DFT results

| compound | symmetry | case | theory | remark | result | lab value |
|---|---|---|---|---|---|---|
| rhombohedral barium hexafluorostannate (BaSnF6) | R-3 | - | revPBE | doubtful | directional harmonic mean hole mass ⟨1/m_h*⟩⁻¹ 6.932 mₑ | - |
| monoclinic SnSi5Ge6 | Cm | +1% uniaxial strain along [010], other dimensions held | rev-vdW-DF2 | - | directional harmonic mean hole mass ⟨1/m_h*⟩⁻¹ 0.120 mₑ | - |
| SnZrS4 | - | free-standing 2D crystal, -0.5% biaxial strain in its plane | GGA-PBE | doubtful: the gap is so narrow that the bands may be inverted | directional harmonic mean hole mass ⟨1/m_h*⟩⁻¹ 0.335 mₑ | - |
| tetragonal Ti2CaPbO6 | I-42m | - | PW91 | doubtful | directional harmonic mean hole mass ⟨1/m_h*⟩⁻¹ 0.995 mₑ | - |
| tetragonal ZnSnO2 | P4mm | - | PBE+D3(BJ) | doubtful | directional harmonic mean hole mass ⟨1/m_h*⟩⁻¹ 1.020 mₑ | - |
| trigonal titanium dioxide (TiO2) | P3_121 | +1% uniaxial strain along [11-20] | PBE+U | doubtful | directional harmonic mean hole mass ⟨1/m_h*⟩⁻¹ 1.737 mₑ | unstrained TiO2 (anatase, I41/amd): hole mass 0.8 m_e |
| monoclinic CuC5N3H4S | P2_1 | at 6 GPa | r2SCAN+D3(BJ) | doubtful | directional harmonic mean hole mass ⟨1/m_h*⟩⁻¹ 1.536 mₑ | - |
| monoclinic PbLi2O2 | C2/c | - | PBE+rVV10L | doubtful | directional harmonic mean hole mass ⟨1/m_h*⟩⁻¹ 1.508 mₑ | - |
| rhombohedral HfSiC2 | R3m | - | r²SCAN | doubtful | directional harmonic mean hole mass ⟨1/m_h*⟩⁻¹ 1.095 mₑ | - |
| orthorhombic ZnCdSSe | Pmm2 | +3.6% uniaxial strain along [010] | GGA-PBEsol | - | directional harmonic mean hole mass ⟨1/m_h*⟩⁻¹ 0.239 mₑ; energy difference ΔE with respect to the unstrained lattice 5.509 meV atom⁻¹; stress along the uniaxial loading direction (positive for tension) 2.163 GPa | - |
| tetragonal CuNaO | I4/mmm | -4.5% biaxial strain in the (100) plane | PBEsol+U | doubtful | directional harmonic mean hole mass ⟨1/m_h*⟩⁻¹ 1.249 mₑ | - |
| rhombohedral ordered In0.5Ga0.5N | R-3m | - | GGA-PBEsol | - | directional harmonic mean hole mass ⟨1/m_h*⟩⁻¹ 0.596 mₑ | - |
| 2H-tungsten diselenide | - | +0.75% biaxial strain in the (0001) plane | GGA-PBE | - | directional harmonic mean hole mass ⟨1/m_h*⟩⁻¹ 0.856 mₑ | WSe2 (1H monolayer, P63/mmc): hole mass 0.4 m_e (monolayer, doped, scanning SET compressibility) |
| tetragonal ordered Ge0.5Sn0.5O2 | P-42_1m | - | GGA-PBE | doubtful: the gap is so narrow that the bands may be inverted | directional harmonic mean hole mass ⟨1/m_h*⟩⁻¹ 1.593 mₑ | - |
| orthorhombic metatelluric acid (H2TeO4) | P2_12_12_1 | - | r2SCAN+rVV10 | doubtful | directional harmonic mean hole mass ⟨1/m_h*⟩⁻¹ 5.311 mₑ | - |
| monoclinic VCaAsO6 | Cm | - | DFT-LDA | doubtful | directional harmonic mean hole mass ⟨1/m_h*⟩⁻¹ 6.154 mₑ | - |